First-principles data

Task: estimate the DFT (PBE) result for TaRuCo2 [P4/mmm].
Answer: bulk modulus 256 GPa

Task: estimate the MACE-MPA-0 (machine-learned potential) result for monoclinic CoAgCu$_2$ [P2].
Answer: bulk modulus 130 GPa

Q: What does SevenNet-l3i5 (machine-learned potential) give for hexagonal GaNbC$_2$ [P6$_3$mc]?
A: The bulk modulus is 211 GPa.

Task: estimate the PET-OMAD-S (machine-learned potential) result for cubic PbSi$_3$C$_4$ [P$\bar{4}$3m].
Answer: bulk modulus 179 GPa

Task: estimate the PBE+D3 result for wurtzite AlN.
Answer: bulk modulus 200 GPa
When it is measured, the bulk modulus is 200 GPa.

Q: What does revPBE+D3(BJ) give for wurtzite InSb [P6$_3$mc]?
A: The bulk modulus is 44 GPa.
In experiments on InSb (F-43m), the bulk modulus is 46.6 GPa (300 K, from measured elastic constants).

Q: What does MACE-MPA-0 (machine-learned potential) give for rhombohedral MgSnN$_2$ [R3m]?
A: The bulk modulus is 129 GPa.

Q: What does DFT (r2SCAN) give for rock-salt InN?
A: The bulk modulus is 186 GPa.
Measurements on it find a bulk modulus of 170 GPa (rocksalt).

Q: What does rev-vdW-DF2 give for fcc Au?
A: The bulk modulus is 157 GPa.
When Au (Fm-3m) is measured, the bulk modulus is 173.5 GPa (single crystal, from literature single-crystal elastic constants).

Q: What does DFT (r2SCAN) give for fcc Ni?
A: The bulk modulus is 218 GPa.
Experimentally, it has a bulk modulus of 186 GPa (fcc).

Q: What does PET-OMat-S (machine-learned potential) give for monoclinic Ir$_2$PtNiGe$_4$ [Pm]?
A: The bulk modulus is 153 GPa.

Task: estimate the PET-MAD-S 1.6 (machine-learned potential) result for monoclinic Cd$_6$Se$_5$Te [Cm].
Answer: bulk modulus 45 GPa

Q: What does GFN1-xTB (tight binding) give for orthorhombic Pb$_3$CdTe$_4$ [Imma]?
A: The bulk modulus is 78 GPa.

Task: estimate the PET-MAD-S 1.6 (machine-learned potential) result for wurtzite GaN.
Answer: bulk modulus 189 GPa
Experimentally, it has a bulk modulus of 195 GPa (wurtzite).

Q: What does DFT (r2SCAN) give for tetragonal HfO$_2$ [P4$_2$/nmc]?
A: The bulk modulus is 203 GPa.
In experiments on HfO2 (PbCl2 type, Pnma), the bulk modulus is 340 GPa.

Task: estimate the r²SCAN+rVV10 result for r-BN.
Answer: bulk modulus 146 GPa
As measured, it has a bulk modulus of 33.4 GPa (rhombohedral, energy-dispersive XRD).

Q: What does MACE-MPA-0 (machine-learned potential) give for rhombohedral In$_2$Ga$_2$AsSb$_3$ [R3m]?
A: The bulk modulus is 46 GPa.

Q: What does DFT (PBEsol) give for tetragonal Co$_2$NF [P$\bar{4}$m2]?
A: The bulk modulus is 163 GPa.

Task: estimate the PET-MAD-S 1.6 (machine-learned potential) result for Mo2ZrN3 [P63/mmc].
Answer: bulk modulus 257 GPa

Task: estimate the RPBE result for galena (PbS) [Fm$\bar{3}$m].
Answer: bulk modulus 49 GPa
In experiments on it, the bulk modulus is 58.6 GPa (galena, 298 K, adiabatic, from single-crystal constants).

Q: What does EAM (force field) give for Fe4Pd2PtNi [C2/m]?
A: The bulk modulus is 158 GPa.

Task: estimate the DFT (PBE) result for monoclinic W$_3$ZrO$_8$ [P2/m].
Answer: bulk modulus 251 GPa

Task: estimate the MACE-MPA-0 (machine-learned potential) result for rhombohedral Mg$_3$Zn$_2$O$_5$ [R$\bar{3}$m].
Answer: bulk modulus 159 GPa

Q: What does DFT (PBEsol) give for hexagonal Na$_6$PBi [P$\bar{6}$m2]?
A: The bulk modulus is 22 GPa.

Task: estimate the MACE-MPA-0 (machine-learned potential) result for tetragonal Ti$_6$ZnAlC$_2$ [P4/mmm].
Answer: bulk modulus 140 GPa

Q: What does MACE-MPA-0+D3(BJ) (machine-learned potential) give for LaLuTa2O8 [C2]?
A: The bulk modulus is 154 GPa.

Q: What does DFT-LDA give for hexagonal GaP [P6$_3$/mmc]?
A: The bulk modulus is 45 GPa.
In experiments on GaP (zincblende, F-43m), the bulk modulus is 88.7 GPa.

Q: What does GFN1-xTB (tight binding) give for hexagonal diamond Si [P6$_3$/mmc]?
A: The bulk modulus is 83 GPa.
When Si (Fd-3m) is measured, the bulk modulus is 99.2 GPa.

Q: What does MACE-MPA-0 (machine-learned potential) give for rhombohedral TaCu [R$\bar{3}$m]?
A: The bulk modulus is 141 GPa.

Q: What does WC give for MgGeN2 [R-3m] (on the lattice of MgSnN2)?
A: The bulk modulus is 82 GPa.

Task: estimate the DFT (r2SCAN) result for La3Al [Pm-3m] (on the lattice of La3In).
Answer: bulk modulus 32 GPa

Q: What does DFT (PBE) give for 2H-SiC (wurtzite starting geometry)?
A: The bulk modulus is 214 GPa.
In the lab, SiC (β, F-43m) shows a bulk modulus of 220 GPa.